Calculated properties

When rhombohedral ReSTe (space group R3m) (at 1.5 GPa) is calculated with r2SCAN+rVV10, the theoretical band gap E_g is 0.00 eV. When rhombohedral HfTi4N5 (space group R-3m) (+2% biaxial strain in the (0001) plane) is calculated with PBEsol, the a is 3.086 Å, the unit cell dimension c is 36.30 Å, the crystal density is 7.323 g/cm^3, the avg. NN distance r_NN is 2.145 Å, the distance from titanium to the closest atom in its first coordination shell is 2.128 Å and the maximum first-shell Ti–neighbour separation r_max is 2.163 Å. We ran PBE on monoclinic SnGe2N4 (space group Pm) and found that its theoretical band gap E_g is 0.86 eV. When Re2MoO9 (space group P4/mmm) (+4.5% biaxial strain in the (110) plane) is calculated with LDA, the strain component in the direction normal to (110) is -3.514 %. When K3NaCrCl6 (space group R-3m) (at 8 GPa) is calculated with r2SCAN, the a is 11.74 Å, the unit cell dimension c is 6.177 Å, the crystal density is 2.735 g/cm^3, the avg. NN distance r_NN is 2.582 Å, the distance from chlorine to the closest atom in its first coordination shell is 2.464 Å and the maximum first-shell Cl–neighbour separation r_max is 2.464 Å. We ran PW91 on a sheet of CaMg2Cl6 and found that its theoretical direct band gap is 5.592 eV. We ran PET-OMat-S (machine-learned potential) on tetragonal Sb4N5 (space group I4/m) (remark: without LO-TO splitting) and found that its ω_max(Γ) is 411 cm-1. We ran HSE06 on hexagonal Pb6SiO8 (space group P63mc) (on the lattice of Sn6SiO8) and found that its theoretical direct band gap is 2.887 eV. When trigonal In2GaSb3 (space group P3m1) (+3% biaxial strain in the (10-10) plane) is calculated with SevenNet-l3i5 (machine-learned potential), the energy difference ΔE with respect to the unstrained lattice is 10.57 meV atom⁻¹ and the half-trace of the in-plane stress tensor (compression negative) is 1.626 GPa. We ran AM05 on trigonal MgZnO2 (space group P3m1) (P3m1 order with 25% unlike pairs) (remark: doubtful: it includes the strain energy of another functional's geometry) and found that its E_rel (reference: P3m1 ordering, 38% unlike pairs) is 1.682 meV atom⁻¹. We ran HSE06@PBE on M'-type yttrium tantalate and found that its theoretical direct band gap is 6.407 eV. In experiments on YTaO4 (C2/c), the optical gap is 5.0 eV (single crystal, absorption edge from Tauc plots of polarized transmittance). When trigonal TiMo2SiC4 (space group P3m1) (P3m1 order with 10% unlike pairs) is calculated with SevenNet-l3i5 (machine-learned potential), the E_rel (reference: P3m1 ordering, 20% unlike pairs) is 32.53 meV atom⁻¹. We ran PBE+D3(BJ) on monoclinic Zr2WMoS8 (space group Pm) and found that its a is 5.859 Å, its unit-cell edge length b is 3.305 Å, its unit cell dimension c is 11.93 Å, its crystal density is 5.247 g/cm^3, its avg. NN distance r_NN is 2.444 Å and its β (conventional cell) is 100.0 °. When Ag4AuCuSn2 (space group Amm2) is calculated with PBE (remark: doubtful: it includes the strain energy of another functional's geometry), the formation energy from the elements is 0.02 eV/atom. We ran LDA on hexagonal NaLiSe2 (space group P-6m2) and found that its volume is 20.9 Å^3/atom. When rhombohedral CrMoCN (space group R3m) is calculated with PET-OMat-S (machine-learned potential) (remark: without LO-TO splitting), the ω_max(Γ) is 677 cm-1. When monoclinic RuPdNi2Si4 (space group Pm) is calculated with PBEsol, the ⟨d⟩ from the Ru site to its 10 NNs is 2.595 Å. We ran PET-OMat-S (machine-learned potential) on Pt2PdNiSi4 (space group Pm) (remark: without LO-TO splitting) and found that its ω_max(Γ) is 412 cm-1. We ran PET-OMat-S (machine-learned potential) on tetragonal SnSiC2 (space group P-4m2) (-0.5% biaxial strain in the (100) plane) and found that its volume is 13.1 Å^3/atom. We ran PBEsol on tetragonal BaCaNb2O6 (space group P4/mmm) and found that its a is 4.033 Å, its unit cell dimension c is 8.055 Å, its crystal density is 5.821 g/cm^3, its avg. NN distance r_NN is 2.166 Å, its distance from calcium to the closest atom in its first coordination shell is 2.788 Å and its maximum first-shell Ca–neighbour separation r_max is 2.852 Å. We ran PBEsol on rhombohedral GeSiCSn (space group R3m) (-2% uniaxial strain along [0001]) and found that its volume is 18.1 Å^3/atom. When cubic barium titanate is calculated with PBE, the a is 4.020 Å, the crystal density is 5.959 g/cm^3, the avg. NN distance r_NN is 2.177 Å, the distance from barium to the closest atom in its first coordination shell is 2.843 Å and the maximum first-shell Ba–neighbour separation r_max is 2.843 Å. Experimentally, BaTiO3 (Pm-3m) has a = 4.005 Å (cubic perovskite, above 120 C) and a density of 6.02 g/cm³ (cubic). We ran PW91 on cubic NaI (sodium iodide) (space group Fm-3m) and found that its theoretical band gap E_g is 3.58 eV. In experiments on NaI (Fm-3m), the band gap is 5.9 eV (300 K, Tl-activated scintillator). When tetragonal Sr2VTaO6 (space group P4/mmm) is calculated with LAK, the near-Fermi-level density of states (DOS, window half-width ≈ 0.2 eV) is 0.113 states/eV per atom, the spin polarization ratio near the Fermi energy is 100 % and the largest local magnetic moment (spin contribution) is 1.794 μB.